Simulation summary

Ca2ZnN2 in I4/mmm / DFT (PBEsol) / volume 15.7 A^3/atom [measured: volume = 16.26 Å³/atom (diffraction)]
Sc3Pt2Al in Immm / r2SCAN meta-GGA / volume 19.0 A^3/atom
Ge2Si2C in #8 / r2SCAN meta-GGA / volume 16.8 A^3/atom
LaAlWO6 in #149 / r2SCAN+D3(BJ) / volume 12.7 A^3/atom
HfN in #194 / DFT (PBEsol) / volume 11.3 A^3/atom [measured: HfN (Fm-3m): volume = 11.53 Å³/atom (diffraction)]
VNbO4 in #13 / HSE06 hybrid DFT / volume 10.8 A^3/atom
CaSc2Zn9 in C2/m / r2SCAN meta-GGA / volume 16.7 A^3/atom
ordered Hg0.5Zn0.5O in #166 / SevenNet-0 (machine-learned potential) / volume 14.2 A^3/atom
TaMo8 in #139 / SevenNet-0 (machine-learned potential) / volume 16.2 A^3/atom
Nb5Mo4Ru in #123 / PET-MAD-S 1.6 (machine-learned potential) / volume 16.6 A^3/atom
HfSn2SiO8 in #71 / MACE-MPA-0+D3(BJ) (machine-learned potential) / volume 11.3 A^3/atom
LaCoIrGe2 in #119 / PET-OMat-S (machine-learned potential) / volume 18.2 A^3/atom